Calculated properties

| Formula | Space group | Case | experiment | Functional | Remark | Result |
|---|---|---|---|---|---|---|
| Rb2LiRhH6 | P-3m1 | (11-20) surface, 11.8 Å film | - | DFT-LDA | - | ionization energy 4.44 eV |
| Si8CGe7 | Pm, no. 6 | Sn dopant on a Si site (Sn(Si)) (site 3 of 8), 1 in every 16 substituted | - | HSE06 hybrid DFT | - | substitution energy 0.92 eV |
| BaCdP2O7 | P-1, no. 2 | neutral P-on-Cd antisite (P(Cd)), vs. pure elements, 44 atoms/cell | - | SevenNet-l3i5+D3(BJ) (machine-learned potential) | - | formation energy 2.55 eV |
| Pt4Pd3Al | C2/m, no. 12 | Zn dopant on an Al site (Zn(Al)), 1 in every 4 substituted | - | r2SCAN+SOC | - | mean density of states in a window of roughly ±0.4 eV centred on EF 0.933 states/eV per atom |
| YZr5N6 | C2/m, no. 12 | - | - | DFT (PBEsol) | - | calculated band gap 0.00 eV |
| Y2IrPt3Al4 | P-4m2, no. 115 | - | - | HSE12 | - | mean density of states in a window of roughly ±0.4 eV centred on EF 0.420 states/eV per atom |
| Pb2Mg2As2O8ClF | C2, no. 5 | - | - | SCAN+rVV10 | doubtful: it includes the strain energy of another functional's geometry | ΔEf -1.95 eV/atom |
| Ca2MnBr6 | - | 2D form | - | HSE06 hybrid DFT | - | calculated largest Eg near the Fermi energy 4.797 eV; calculated energy of the lowest unoccupied state relative to the highest occupied state 4.797 eV; largest local magnetic moment (spin contribution) 4.584 Bohr magnetons |
| RbHgTlCl6(11-20) surface | P312, no. 149 | 10.2 Å slab | - | DFT (PBEsol) | - | avg. NN distance rNN 2.573 Å; slab thickness d between the centres of the outermost atoms 9.938 Å; separation of the closest pair of atoms 2.334 Å |
| V4Fe3CoPt2Ni6 | C2, no. 5 | - | - | r2SCAN meta-GGA | - | net magnetic moment μ 0.87 μB/atom |
| LuCuIn | P31m | Sc substituting for Lu, 1 in 9 | - | r2SCAN+rVV10 | - | mean density of states in a window of roughly ±0.4 eV centred on EF 0.369 states/eV per atom |
| CoPdNi3(11-20) surface | R3m, no. 160 | 7.6 Å slab | - | DFT-LDA | doubtful: it includes the strain energy of another functional's geometry | surface energy 2.73 J/m2 |
| Cu2ZnSnS4 | I-42m | Be substituting for Sn, 1 in 4 | - | HSE06 hybrid DFT | doubtful | net μ_spin per cell 2 Bohr magnetons |
| Hf3ZrC2N2 | R3m | (11-20) surface, 4.8 Å film | - | DFT (PBEsol) | - | surface energy 3.57 J/m2 |
| Cd2SnO4 | Pbam | - | a = 5.546, b = 9.888, c = 3.193 Å (diffraction, on the paper's own axes) | r2SCAN meta-GGA | - | a-axis lattice constant 5.588 Å; lattice parameter b 9.934 Å; lattice parameter c 3.200 Å |
| Li2CuSn2 | - | thin (001)-oriented layer, ≈10 Å thick, Li → Ag substitution at the outermost Li sites | - | HISS | doubtful | mean density of states in a window of roughly ±0.2 eV centred on EF 0.340 states/eV per atom |
| Sc3CoIn3Ge2(10-10) surface | P-62m, no. 189 | 6.1 Å slab | - | r2SCAN meta-GGA | - | mean density of states in a window of roughly ±0.2 eV centred on EF 0.634 states/eV per atom |
| HfRhSn | P-62c | neutral O interstitial, 36-atom cell | - | TM | - | mean density of states in a window of roughly ±0.4 eV centred on EF 0.340 states/eV per atom |
| Sb3O4Cl | P2/c, no. 13 | - | - | HSE06 hybrid DFT | - | calculated largest Eg near the Fermi energy 3.920 eV; calculated energy of the lowest unoccupied state relative to the highest occupied state 3.920 eV |
| SiSe2 | P-4m2 | sheet, 1 layer | - | SCAN+rVV10 | - | E_vac − E_CBM 3.63 eV |
| ordered Hf0.6Zr0.4S0.4Se1.6 | - | P dopant on a Se site (P(Se)) (site 4 of 8) in a sheet, 12.5% P substitution | - | r2SCAN meta-GGA | - | a-axis lattice constant 3.729 Å; lattice parameter b 32.50 Å; out-of-plane distance between the outermost atoms 3.261 Å; mean dopant-site bond length (CN = 3) 2.583 Å; relative variation of the area per atom -1.106 % |
| SrMg5Se6 | C2/m, no. 12 | - | - | DFT (PBEsol) | - | V/N 21.8 A^3/atom |
| LaGaN2 | P3121 | - | - | vdW-DF | doubtful: it includes the strain energy of another functional's geometry | ΔEf -1.05 eV/atom |
| RbMgSbBr6(11-20) surface | P312, no. 149 | 10.6 Å slab | - | SOGGA | - | ionization energy 6.44 eV |
| Ag5Cu3 | Pmm2 | In substituting for Ag (next to 7 Ag and 6 Cu), 1 in 20 | - | HSE06 hybrid DFT | - | mean density of states in a window of roughly ±0.4 eV centred on EF 0.248 states/eV per atom |
| Cd7Se2Te5 | R3m, no. 160 | Hg dopant on a Cd site (Hg(Cd)) (site 4 of 7), 1 in every 21 substituted | - | r2SCAN+rVV10 | doubtful: it includes the strain energy of another functional's geometry | substitution energy 0.93 eV |
| RbNaO(1 0 0) surface | P4/nmm, no. 129 | 10.1 Å slab | - | WC | - | calculated band gap 1.11 eV |
| In4AlAs3Sb2 | P1 | Hf substituting for In (site 2 of 4), 1 in 12 | - | r2SCAN meta-GGA | doubtful | substitution energy 0.87 eV |
| Nb2CoIrPb2 | P-4m2, no. 115 | - | - | HSE06 hybrid DFT | - | V/N 19.2 A^3/atom |
| Al2S3 | R-3 | Ge substituting for Al (site 2 of 3), 1 in 16 | undoped Al2S3 (P61): band gap = 4.1 eV | HSE06 hybrid DFT | - | calculated largest Eg near the Fermi energy 1.234 eV; calculated energy of the lowest unoccupied state relative to the highest occupied state 0.497 eV; net μ_spin per cell 1 Bohr magnetons; largest local magnetic moment (spin contribution) 0.235 Bohr magnetons |
| ordered Ta0.75Nb0.25Se0.25S2.75 | Pm, no. 6 | - | - | rev-vdW-DF2 | - | V/N 18.9 A^3/atom |
| VCrIr6 | P-6m2, no. 187 | Pd dopant on an Ir site (Pd(Ir)) (site 2 of 2), 1 in every 18 substituted | - | r2SCAN+rVV10 | - | substitution energy 0.78 eV |